DFT results

As measured, CrSi2 (P6222) has a bulk modulus of 172 GPa (single crystal). According to r²SCAN, CrSi2 [No. 70] has a wavenumber shift per unit pressure of the highest-lying mode of 3.7 cm-1/GPa, a Grüneisen constant of the highest-frequency vibration of 1.55, a lowest mode Grüneisen parameter γi, excluding modes below 50 cm-1 of 1.25 and a B0 of 215 GPa.
At the r2SCAN+rVV10 level, Bi2O2Se [No. 15] shows a wavenumber shift per unit pressure of the highest-lying mode of 2.3 cm-1/GPa, a Grüneisen constant of the highest-frequency vibration of 0.26, a lowest mode Grüneisen parameter γi, excluding modes below 50 cm-1 of -0.61 and a B0 of 55 GPa.
According to r²SCAN, Nb2C [No. 164] has a wavenumber shift per unit pressure of the highest-lying mode of 3.1 cm-1/GPa, a Grüneisen constant of the highest-frequency vibration of 1.19, a lowest mode Grüneisen parameter γi, excluding modes below 50 cm-1 of 1.19 and a B0 of 233 GPa.
At the r2SCAN+rVV10 level, Si2TeSe3 [No. 8] shows a wavenumber shift per unit pressure of the highest-lying mode of 0.8 cm-1/GPa, a Grüneisen constant of the highest-frequency vibration of 0.02, a lowest mode Grüneisen parameter γi, excluding modes below 50 cm-1 of -0.11 and a B0 of 11 GPa.
According to r²SCAN, ullmannite-type IrSbSe [No. 198] has a wavenumber shift per unit pressure of the highest-lying mode of 2.4 cm-1/GPa, a Grüneisen constant of the highest-frequency vibration of 1.41, a lowest mode Grüneisen parameter γi, excluding modes below 50 cm-1 of 0.8 and a B0 of 143 GPa.
At the r2SCAN+rVV10 level, Zn2GeTe4 [I-42m] shows a wavenumber shift per unit pressure of the highest-lying mode of 3.5 cm-1/GPa, a Grüneisen constant of the highest-frequency vibration of 0.53, a lowest mode Grüneisen parameter γi, excluding modes below 50 cm-1 of -0.1 and a B0 of 34 GPa.
According to r²SCAN, A15 Nb3Te has a wavenumber shift per unit pressure of the highest-lying mode of 3.0 cm-1/GPa, a Grüneisen constant of the highest-frequency vibration of 1.98, a lowest mode Grüneisen parameter γi, excluding modes below 50 cm-1 of 1.37 and a B0 of 176 GPa.
At the r²SCAN level, Sn3O4 [No. 135] shows a wavenumber shift per unit pressure of the highest-lying mode of 5.7 cm-1/GPa, a Grüneisen constant of the highest-frequency vibration of 0.59, a lowest mode Grüneisen parameter γi, excluding modes below 50 cm-1 of -3.1 and a B0 of 64 GPa.
Measurements on AlAs (P63/mmc) find a bulk modulus of 73 GPa (NiAs type, high-pressure phase, extrapolated to zero pressure, EDXD). According to r²SCAN, B8 AlAs has a wavenumber shift per unit pressure of the highest-lying mode of 5.2 cm-1/GPa, a Grüneisen constant of the highest-frequency vibration of 1.17, a lowest mode Grüneisen parameter γi, excluding modes below 50 cm-1 of 1.17 and a B0 of 93 GPa.
According to r²SCAN, Zr5Sn3P [No. 193] has a wavenumber shift per unit pressure of the highest-lying mode of 2.0 cm-1/GPa, a Grüneisen constant of the highest-frequency vibration of 0.61, a lowest mode Grüneisen parameter γi, excluding modes below 50 cm-1 of 0.4 and a B0 of 116 GPa.
At the r²SCAN level, Zr3GaO [No. 63] shows a wavenumber shift per unit pressure of the highest-lying mode of 5.8 cm-1/GPa, a Grüneisen constant of the highest-frequency vibration of 1.99, a lowest mode Grüneisen parameter γi, excluding modes below 50 cm-1 of 0.8 and a B0 of 152 GPa.
At the r²SCAN level, Ba3RuO6 [No. 12] shows a wavenumber shift per unit pressure of the highest-lying mode of 6.9 cm-1/GPa, a Grüneisen constant of the highest-frequency vibration of 0.91, a lowest mode Grüneisen parameter γi, excluding modes below 50 cm-1 of 0.23 and a B0 of 94 GPa.